Simulation summary

| crystal | symmetry | case | functional | volume [Å³ per atom] | experiment |
|---|---|---|---|---|---|
| AsTeY | P4/nmm | at 1.5 gigapascals | HSE06 hybrid DFT | 24.4 | - |
| GeHf<sub>4</sub>Sn<sub>3</sub> | P-43m | - | DFT (PBEsol) | 32.0 | - |
| GaIn<sub>2</sub>N<sub>3</sub> | P-3m1 | at 15 gigapascals | GFN1-xTB (tight binding) | 11.9 | - |
| AsIn<sub>3</sub>S<sub>3</sub> | Cm | - | PET-OMAD-S (machine-learned potential) | 27.7 | - |
| O<sub>3</sub>Rb<sub>2</sub>Te | P321 | +1.5% equibiaxial strain in (0001) | DFT (PBEsol) | 23.1 | unstrained O3Rb2Te (C2/m): volume = 22.73 Å³/atom (diffraction) |
| InS | Fmm2 | - | HSE06+D3 | 27.2 | InS (Pnnm): volume = 23.29 Å³/atom (diffraction) |
| PPd<sub>5</sub>Sn | P4/mmm | - | rev-vdW-DF2 | 16.1 | - |
| SnHf2SiO8 | Immm | - | DFT-LDA | 10.8 | - |